{"formula": "Al7PAs2Sb4", "sg": "R3m, No. 160", "xc": "r²SCAN", "volume per atom [A^3/atom]": 26.2}
{"formula": "Ni7CoB4", "sg": "Amm2, No. 38", "case": "+2% uniaxial strain along [001]", "xc": "r²SCAN", "DOS within ~0.4 eV of EF [states/eV per atom]": 0.634, "spin polarisation in the vicinity of the Fermi level [%]": -9.61, "maximum local spin moment [μB]": 1.184}
{"formula": "211 MAX phase AlNb2C", "xc": "AM05", "DOS within ~0.2 eV of EF [states/eV per atom]": 0.398}
{"formula": "InGaSb2", "sg": "R-3m", "xc": "r²SCAN", "a-axis length [Å]": 4.157, "unit cell dimension c [Å]": 20.77, "crystallographic density Dx [g/cm^3]": 6.862, "⟨dNN⟩ [Å]": 2.919, "minimum pair distance r_min around Ga sites [Å]": 2.876}
{"formula": "SiC2N4", "sg": "Pn-3m, No. 224", "case": "+3% biaxial strain in the (001) plane, other dimensions held", "xc": "HSE06+BSE", "binding energy of the first direct exciton [eV]": 2.059, "energy of the first bright exciton [eV]": 4.131, "refractive index at 589 nm including excitonic effects": 1.722}
{"formula": "Zr2TiHfO2", "sg": "Cm, No. 8", "xc": "PBEsol", "volume per atom [A^3/atom]": 14.6}
{"formula": "TiV4C5", "sg": "R-3m, No. 166", "xc": "PET-OMat-S (machine-learned potential)", "remark": "without LO-TO splitting", "highest-frequency Γ mode without LO–TO splitting [cm⁻¹]": 717}
{"formula": "beta-zinc pyrovanadate", "sg": "C2/m, No. 12", "xc": "PBEsol", "remark": "doubtful: it relaxed to a cell whose proportions differ from the given one's by over 8%", "volume per atom [A^3/atom]": 12.0, "measured": "volume = 12.71 Å³/atom (diffraction)"}
{"formula": "SOCl2", "sg": "P21/c", "xc": "HSE06+D3", "remark": "doubtful", "orientationally averaged effective hole mass (harmonic average) [m_e]": 6.118}
{"formula": "AlCuPd2", "sg": "P4/mmm, No. 123", "xc": "r2SCAN+rVV10", "volume per atom [A^3/atom]": 13.4}
{"formula": "BaCaMnO4", "sg": "I4mm", "case": "+1.5% uniaxial strain along [001]", "xc": "HSE06", "calculated band gap [eV]": 2.18}
{"formula": "Zn3Ni2CoIr3Y6", "sg": "Imm2, No. 44", "case": "-2.25% uniaxial strain along [001], other dimensions held", "xc": "r²SCAN", "DOS within ~0.4 eV of EF [states/eV per atom]": 0.620}
{"formula": "C6H6", "sg": "Pbca", "case": "+2.25% biaxial strain in the (010) plane", "xc": "r2SCAN+D3(BJ)", "a-axis length [Å]": 6.748, "length of lattice vector b [Å]": 7.152, "unit cell dimension c [Å]": 9.435, "crystallographic density Dx [g/cm^3]": 1.139, "⟨dNN⟩ [Å]": 1.083, "shortest bond length from H to its first coordination sphere [Å]": 1.082, "measured": "C6H6 (Pbca): a = 6.914, b = 7.476, c = 9.563 Å (150 K, diffraction, on the paper's own axes)"}
{"formula": "Pb2NiSr", "sg": "Cmcm, No. 63", "case": "at 4.5 GPa", "xc": "PBEsol", "volume per atom [A^3/atom]": 24.2}
{"formula": "Pb4STe3", "sg": "P4/mmm, No. 123", "case": "-1% uniaxial strain along [001]", "xc": "PBEsol", "volume per atom [A^3/atom]": 31.4}
{"formula": "C16H22S8", "sg": "P-1, No. 2", "xc": "r2SCAN+D3(BJ)", "remark": "doubtful", "orientationally averaged effective hole mass (harmonic average) [m_e]": 3.825}
{"formula": "Zn4CoMn", "sg": "Immm, No. 71", "case": "on the lattice of MnRuZn4", "xc": "HSE12", "magnetic moment [μ_B/atom]": 1.00}
{"formula": "beta-MoSi2", "sg": "P6222", "case": "-1.5% uniaxial strain along [0001]", "xc": "HSE06", "average strain perpendicular to the loading direction [%]": 0.391}
{"formula": "ZnMgPb2S4", "sg": "Pmm2, No. 25", "xc": "SevenNet-0 (machine-learned potential)", "lowest zone-center optical phonon frequency (negative if imaginary) [cm⁻¹]": -124.8}
{"formula": "NiNbSi3", "sg": "Cmmm, No. 65", "case": "-0.8% uniaxial strain along [001]", "xc": "r²SCAN", "DOS within ~0.2 eV of EF [states/eV per atom]": 0.479, "strain energy [meV atom⁻¹]": 0.626, "uniaxial stress (+ tensile, − compressive) [GPa]": -1.661}
{"formula": "Mo5Al2C2N", "sg": "R-3m", "xc": "PBEsol", "DOS within ~0.2 eV of EF [states/eV per atom]": 0.742}
{"formula": "Al4Cu5Pt", "sg": "P3m1, No. 156", "xc": "GAM", "remark": "doubtful", "DOS within ~0.2 eV of EF [states/eV per atom]": 0.322}
{"formula": "chalcopyrite zinc tin antimonide", "case": "+1.6% uniaxial strain along [110]", "xc": "HISS", "calculated band gap [eV]": 0.80, "measured": "unstrained ZnSnSb2 (chalcopyrite, I-42d): band gap = 0.4 eV"}
{"formula": "half-Heusler NiErSb", "sg": "F-43m, No. 216", "xc": "PBEsol", "volume per atom [A^3/atom]": 20.4, "measured": "volume = 20.55 Å³/atom (diffraction)"}
{"formula": "CdMg3F8", "sg": "Cmmm, No. 65", "case": "+3% biaxial strain in the (100) plane", "xc": "HSE06@PBE", "calculated smallest valence-to-conduction band gap at the same k-point [eV]": 7.364}
{"formula": "Sn2Mo", "sg": "Fddd, No. 70", "xc": "LDA", "DOS within ~0.4 eV of EF [states/eV per atom]": 0.530}
{"formula": "Ru4MoHf5", "sg": "P4/mmm, No. 123", "xc": "MS0", "formation enthalpy [eV per atom]": -0.71}
{"formula": "Ni2UB2C", "sg": "I4/mmm, No. 139", "xc": "LDA", "remark": "doubtful: it includes the strain energy of another functional's geometry", "formation enthalpy [eV per atom]": -0.38}
{"formula": "CO2", "sg": "P42/mnm", "case": "at 2 GPa", "xc": "HSE06+D3", "calculated smallest valence-to-conduction band gap at the same k-point [eV]": 9.039}
{"formula": "InSc5N6", "sg": "P4/mmm, No. 123", "case": "-3% biaxial strain in the (001) plane", "xc": "HSEsol", "calculated band gap [eV]": 1.01}
{"formula": "GdScSn", "sg": "I4/mmm", "xc": "PBEsol", "magnetic moment [μ_B/atom]": 2.59}
{"formula": "Mo2GaC MAX phase", "sg": "P63/mmc", "xc": "HSE06", "DOS within ~0.2 eV of EF [states/eV per atom]": 0.427}